Calculated properties

NiIrLa [P-6m2] | GAM (remark: doubtful: the average over energy may be far from the value at the Fermi level itself, and can even change the other way) | electronic DOS in a window of about ±0.2 eV centered on the Fermi energy 0.534 states/eV per atom
Pt3Mn6WMo2 [C2/m] | MACE-MPA-0 (machine-learned potential) | ΔH_f -0.18 eV atom⁻¹
BiCuRb2 [Cmcm] | GGA-PBEsol (remark: doubtful) | hole effective mass (harmonic mean over directions) 1.582 m0
ZnSc3O [P63/m] | PBEsol+U | calculated E_gap 0.00 eV
In4GaPd [P4/mmm] | r²SCAN | phonon-induced electrical resistivity parallel to the basal plane at 300 K 10.69 μΩ cm | phonon-limited resistivity along the c axis at 300 K 11.22 μΩ cm | electron-phonon coupling constant λ 0.426 | 300 K electron mean free path 12.38 nm
GaAl2Co2Ir [I4/mmm] | HSE | net magnetization 0.24 μ_B/atom
GaSb2BP4 [Pm] | MGGAC | average electron effective mass 0.37 m0
RuSrBa2O6 [I4/m], -0.5% (001) biaxial strain | HSE (remark: not the ground state) | net magnetization 0.20 μ_B/atom
LiTiRhPb [F-43m], +0.5% uniaxial strain along [001] | PBEsol+DMFT | largest long-lived d-shell local moment in the paramagnetic state 0.064 μB | maximum equal-time d-shell moment 1.643 μB
Ru3Mo [Pm-3m] | r2SCAN+rVV10 | mean atomic volume 13.9 Å3/atom
CuAg5 [Pmmm] | GGA-PBEsol (remark: without LO-TO splitting) | ω_max(Γ) 186 cm-1
C6H4ClNO2 [P1], at 4 GPa | rVV10 | mean atomic volume 9.3 Å3/atom [measured: C6H4ClNO2 (P1) at ambient pressure: volume = 11.08 Å³/atom (90 K, diffraction)]
InCd2AgSe4 [Cm] | PET-OMat-S (machine-learned potential) | mean atomic volume 29.5 Å3/atom
CaPb4Se4S [I4/m] | GGA-PBEsol | ΔH_f -0.84 eV atom⁻¹
AuKS [Cmcm] | HSE06+BSE | exciton binding energy (lowest direct state) 0.568 eV
Cu2Ta3 [P-3m1] | MACE-MPA-0 (machine-learned potential) (remark: without LO-TO splitting) | ω_max(Γ) 190 cm-1
Li3F2Cl [P-3m1] | HSE | mean atomic volume 10.9 Å3/atom
Cd2BN2Cl [C2/c] | PET-MAD-S 1.6 (machine-learned potential) | B_0 63 GPa
ZnNa2Cl4 [Cmmm] | r²SCAN | calculated smallest direct gap 4.891 eV
Zr3TiBi2Sb2 [P3m1] | GGA-PBEsol | lowest q = 0 optical phonon frequency ν_opt (minus sign if imaginary) 69.52 cm-1
Ti2TaSn [Cmcm] | optB88-vdW | ΔH_f -0.26 eV atom⁻¹
Zn3Co [I4/mmm] | LDA | calculated E_gap 0.00 eV
Zr2VC3 [P4/mmm], on the lattice of Ta2VC3 | r²SCAN | electronic DOS in a window of about ±0.4 eV centered on the Fermi energy 0.324 states/eV per atom
Sc4P3N [Pm-3m] | HISS | calculated E_gap 0.00 eV
V5Cu [Cmmm] | MACE-MPA-0 (machine-learned potential) | B_0 144 GPa
MoZrTa2P4 [Pmm2], in the unit cell of Ta2NbMoP4 | r²SCAN | average nearest-neighbor distance ⟨d_NN⟩ 2.495 angstrom | Zr-site bond length averaged over the 6 nearest neighbours 2.573 angstrom
PdSrO3 [P6322] | SevenNet-0 (machine-learned potential) | single-crystal elastic constant C44 34.80 GPa | Poisson's ratio (Hill) 0.341 | isotropic aggregate V_P 4.872 km/s | speed of sound (shear waves, polycrystal) 2.392 km/s | θ_D from the mean sound velocity 319.0 K
HfSr2O4 [Pbam], -1.5% (001) biaxial strain | HSE | lowest q = 0 optical phonon frequency ν_opt (minus sign if imaginary) 62.47 cm-1
Y2AsTe [R3m] | r2SCAN+SOC | electronic DOS in a window of about ±0.2 eV centered on the Fermi energy 0.501 states/eV per atom | average band velocity magnitude at E_F 3.900 10⁵ m/s
Sc2Li2STe3 [C2] | r2SCAN+D3(BJ)-ATM | calculated smallest direct gap 2.277 eV
Zn3SSeTe [Cm], +3.38% shear, axes [001] and [010] | LDA | calculated smallest direct gap 1.040 eV
Tl2MgSiTe4 [I-42m] | GGA-PBEsol | θ_D from the mean sound velocity 146.9 K